| compound | space group | system | experiment | theory | remark | result |
|---|---|---|---|---|---|---|
| Ga6NP2As3 | C2 | point defect As_i^0, calculated in a cell of 36 atoms | - | DFT-PBEsol | doubtful | net magnetic moment of the simulation cell (spin only) 0.280 μ_B; maximum local spin moment 0.072 μ_B |
| Sr-Ir-Cd-In compound Sr4Ir2Cd3In | Cm | - | - | optB88-vdW | doubtful: it includes the strain energy of another functional's geometry | mixing energy relative to Sr2IrCd2 and Sr2IrIn2 in the C2/m structure -3.942 meV/atom |
| Ca3PBr2Cl | P4/mmm | - | - | DFT-PBEsol | - | electron effective mass m* 0.38 m0 |
| lithium oxide LiO | P-6m2 | (11-20) facet, t_film = 6.2 Å | bulk LiO (P63/mmc): optical gap 3.0 eV (powder, 295 K, UV/Vis diffuse reflectance) | DFT-HSE06 | - | calculated band gap 3.79 eV |
| Bi2Ba9AsO3 | P-3m1 | - | - | SCAN+rVV10 | doubtful: it includes the strain energy of another functional's geometry | ΔEf -1.72 eV per atom |
| yttrium germanide Y5Ge3 | P63/mcm | point defect Cd_Ge, on 1 of 12 sublattice sites | - | DFT-HSE06 | - | electronic density of states near the Fermi level (within about 0.4 eV) 0.445 states/eV per atom |
| Ta5Sn | Cmmm | - | - | r2SCAN+SOC | - | ΔEf -0.05 eV per atom |
| Ru-Cu-Al compound RuCu3Al4 | P4/mmm | - | - | DFT-r2SCAN | - | electronic density of states near the Fermi level (within about 0.4 eV) 0.327 states/eV per atom |